DFT results

We ran r²SCAN on MoMnRh2 [I4/mmm, tetragonal] and found that its rms Fermi velocity is 3.68 10⁵ m/s. When YTa2O6 [Pmn21, orthorhombic] is calculated with r²SCAN, the lowest plasma energy ħω_p over all polarisations is 2.46 eV, the integrated solar absorptance A_sol of an optically flat surface is 68 %, the localised surface plasmon Q factor (−ε1/ε2) for 633 nm light is 0.00, the reflectivity at 633 nm is 7 %, the daylight transmittance at a film thickness of 10 nm is 94 % and the reflectance contrast between polarisations at 633 nm is 8 points. When Sc2PtCd [Fm-3m] is calculated with r²SCAN, from the Fermi surface, the mean plasma energy ħω_p is 4.54 eV. We ran r²SCAN on NaVWO6 [Cc, monoclinic] and found that its average volume per atom is 14 A^3/atom. We ran DD-r²SCANH with spin-orbit coupling on AgScS2 [P3m1, trigonal] and found that its theoretical bandgap energy is 2.7 eV. When SnI2 [Cmc21] is calculated with optB86b-vdW, the net spin moment is 0.0 Bohr magnetons per atom. We ran r²SCAN+rVV10 on CeNCl [P4/nmm, tetragonal] and found that its net spin moment is 0.0 Bohr magnetons per atom. When zinc-blende ZnSe [F-43m] is calculated with HSE06, the average volume per atom is 23 A^3/atom. Experimentally, it has a volume of 22.76 Å³/atom (diffraction). When Y5HfCu6Si6 [P-31m] is calculated with r²SCAN, from the optical spectrum, the intraband plasma energy ħω_p is 3.06 eV. We ran r²SCAN on Mn2SeS [P-6m2] and found that its electron effective mass m* is 0.82 m_0. When LuAlGeO5 [Pbam, orthorhombic] is calculated with r²SCAN, the hole effective mass in the heaviest direction is 5.45 m_0, the VB1–VB2 splitting at the VBM is 0.10 eV and the smallest vertical gap to the next band up among states near the conduction band edge is 1.02 eV. We ran r²SCAN, of the electrons alone on Li2PtSe2 [Cmc21, orthorhombic] and found that its birefringence is 0.912 and its RI is 2.909. We ran r²SCAN on Mg8SiTe [P4mm, tetragonal] and found that its net spin moment is 0.0 Bohr magnetons per atom. When O3-NaScO2 is calculated with HSE06, the theoretical minimum direct band gap is 6.57 eV, the crystallographic density Dx is 3.55 g/cm3 and the formation energy with respect to competing phases is -186 meV/atom. When LiSr2NCl2 [P-3m1, trigonal] is calculated with r²SCAN with independent particles and HSE06's gap, where absorption reaches 1 per μm, the photon energy at α = 1 × 10⁴ cm⁻¹ is 3.23 eV. We ran r²SCAN, for one domain at 0 K on bromellite (beryllium oxide) and found that its absolute c-axis piezoelectric strain coefficient d33 is 0.6 pC/N. When PbSbO2Cl [Cmcm, orthorhombic] is calculated with HSE06, the theoretical minimum direct band gap is 2.84 eV, the crystallographic density Dx is 6.91 g/cm3 and the formation energy with respect to competing phases is -29 meV/atom. Experimentally, it has a density of 7.2 g/cm³ (nadorite). When Mg2IrH2 [I4/mmm, tetragonal] is calculated with phonons alone in r²SCAN, at 300 K, the electron MFP at room temperature is 8.8 nm. When Rh4Sn7 [I4mm, tetragonal] is calculated with r²SCAN, from the Fermi surface, the mean plasma energy ħω_p is 3.79 eV. We ran r²SCAN+rVV10 with independent particles and HSE06's gap, at long wavelengths on SrSbSe2F [P21/c, monoclinic] and found that its Δn(ω→0) in the IPA is 0.700 and its long-wavelength refractive index (IPA) is 2.99. When Ba2HfS4 [I4/mmm, tetragonal] is calculated with r²SCAN, the E_f is -2.2 eV/atom. We ran r²SCAN on AcGaO3 [Cmcm] and found that its electron effective mass m* is 0.47 m_0. We ran a learned potential (on structures that it relaxed and DFT didn't) on KAlO2 [Pbca] (ion: K, by: vacancy, directions: 1) and found that its K vacancy migration barrier along the lowest-energy path (machine-learning potential) is 0.11 eV. When NaMoO3F [P21/m] is calculated with HSE06, the theoretical minimum direct band gap is 4.99 eV, the crystallographic density Dx is 3.75 g/cm3 and the formation energy with respect to competing phases is -5 meV/atom.